DFT results

## tetragonal YGaN2 (P-4m2)
PET-OMat-S+D3(BJ) (machine-learned potential) results
volume: 14.6 Å^3/atom

## rock-salt lanthanum phosphide
GGA-PBE results
volume: 27.7 Å^3/atom
expt.: volume 27.18 Å³/atom (diffraction)

## rhombohedral NaYSe2 (R-3m)
PET-OMAD-S (machine-learned potential) results
volume: 25.0 Å^3/atom

## bcc molybdenum, pressurized to 10 GPa
MACE-MPA-0 (machine-learned potential) results
volume: 15.2 Å^3/atom
expt.: Mo (Im-3m) at ambient pressure: volume 15.57 Å³/atom (diffraction)